Simulation summary

| formula | symmetry | case | method | remark | average volume per atom [Å3/atom] | expt. |
|---|---|---|---|---|---|---|
| trigonal Zr2TiSn2Se10 | P3m1 | -1.6% uniaxial strain along [1-100] | rev-vdW-DF2 | - | 25 | - |
| C22H14 | P-1 | at 2 GPa | r2SCAN+D3(BJ) | - | 8 | C22H14 (P-1) at ambient pressure: volume 9.19 Å³/atom (90 K, diffraction) |
| Mn2Fe2Co3 | Cm | - | PBEsol | - | 11 | - |
| rhombohedral ordered Mg0.2Cd0.8S0.6Se0.4 | R3m | - | MACE-MPA-0 (machine-learned potential) | - | 27 | - |
| monoclinic Na2Al2As3 | P21/c | - | PBEsol | - | 22 | volume 22.70 Å³/atom (diffraction) |
| monoclinic Ge6Se5Te | C2/m | +1% uniaxial strain along [010] | PBEsol | - | 22 | - |
| orthorhombic ScBiO4 | Cmmm | - | BLYP | - | 14 | - |
| monoclinic ordered NaBa0.5Sr0.5BO3 | Cm | +2% biaxial strain in the (100) plane | PBEsol | - | 13 | - |
| hexagonal MnWN2 | P63/mmc | - | LDA | - | 9 | - |
| orthorhombic Sc6Ru3Ir2 | Immm | - | SevenNet-l3i5 (machine-learned potential) | - | 18 | - |
| monoclinic WSeS | C2/m | - | r2SCAN+D3(BJ) | - | 19 | - |
| tetragonal Sr5Bi2OSe | P4/mmm | - | r2SCAN | - | 32 | - |
| orthorhombic Ru2V2CN3 | Cmmm | - | PBEsol | - | 9 | - |
| TiFe2In | P4/mmm | - | SevenNet-0 (machine-learned potential) | doubtful: it relaxed to a cell whose proportions differ from the given one's by over 8% | 14 | - |
| rhombohedral Sr2AuP | R3m | - | PET-OMat-S (machine-learned potential) | - | 32 | - |
| rhombohedral AgI3 | R-3m | - | r2SCAN | - | 40 | - |